Calculated properties

compound	space group	measured	functional	remark	formation energy [eV per atom]
tetragonal Ca₂NiN₂	I4/mmm	-	r2SCAN+rVV10	-	-0.89
trigonal Sn₃Ge₂Si₃	P3m1	-	OFR2	-	0.17
orthorhombic In₄PAsSb₂	Pmm2	-	DFT-LDA	doubtful: it includes the strain energy of another functional's geometry	-0.11
monoclinic Cs₃KAg₂P₂	Pm	-	r2SCAN+D3(BJ)-ATM	-	-0.42
rhombohedral In₄GaAsP₄	R3m	-	r2SCAN meta-GGA	-	-0.38
cubic SrCaAgSb	F4̄3m	-	HSE06 hybrid DFT	-	-0.73
rhombohedral BaAlBSnO₆	R3	-	r2SCAN meta-GGA	-	-2.56
hexagonal PbZnSSe	P6₃mc	-	r2SCAN-L	doubtful: it includes the strain energy of another functional's geometry	-0.65
tetragonal Sr₂PtH₄	I4/mmm	-	DFT-LDA	-	-0.71
orthorhombic TiMo₂Al₉	Fmmm	-	HSE06 hybrid DFT	-	-0.39
ZrRuNiZn	Pmmm	-	optPBE-vdW	-	-0.42
orthorhombic Y₆Zn₃AlGa₂	Immm	-	DFT (PBEsol)	-	-0.49
triclinic LiAgMgSiSe₃Te	P1	-	DFT (PBEsol)	-	-0.63
trigonal Ga₅Al₃Sb₈	P3m1	-	DFT-LDA	-	-0.16
monoclinic Mg₂Nb₂IBr₇	Cm	-	HSE06+D3(BJ)	-	-1.26
Ta2PtPd	Amm2	-	MACE-MPA-0 (machine-learned potential)	-	-0.39
HfNb2Si2C5	P3m1	-	DFT-LDA	doubtful: it includes the strain energy of another functional's geometry	0.03
Sr2Au	Cmce	-	r2SCAN meta-GGA	-	-0.55
rhombohedral CsBr₃	R3̄m	CsBr3 (Pnma): formation enthalpy -432.6 kJ/mol, or -1.121 eV/atom (298.15 K, National Bureau of Standards evaluation of measurements)	HSE06 hybrid DFT	-	-1.07
trigonal La₃Sb₂Se	P3̄m1	-	DFT (PBEsol)	-	-1.52
monoclinic Ag₂CdGeTe₂Se₂	C2	-	MS0	-	-0.23
rhombohedral CuGePSe	R3m	-	DFT-LDA	-	-0.15
Mg4TaPN6	Cm	-	HSE06 hybrid DFT	doubtful: it includes the strain energy of another functional's geometry	-1.04
tetragonal TaPd₂Ga	P4/mmm	-	MACE-MPA-0 (machine-learned potential)	-	-0.46
CdHfO3	R-3	-	SCAN+rVV10	-	-2.87
cubic Cs₂TaBiO₆	Fm3̄m	-	DFT (PBEsol)	-	-1.77
tetragonal Ti₂HfNi	P4/mmm	-	DFT (PBEsol)	-	-0.19
orthorhombic Zr₅Cr	Cmmm	-	r2SCAN meta-GGA	-	0.11
tetragonal RhCoPd₂As₂	P4̄m2	-	TM	doubtful: it includes the strain energy of another functional's geometry	-0.42
Y2ZnSi	Amm2	-	DFT (PBEsol)	-	-0.64
tetragonal La₂Sc₂Ge₂N	I4/mmm	-	r2SCAN meta-GGA	-	-1.34
trigonal BSeF	P3m1	-	SOGGA	doubtful: it includes the strain energy of another functional's geometry	-1.28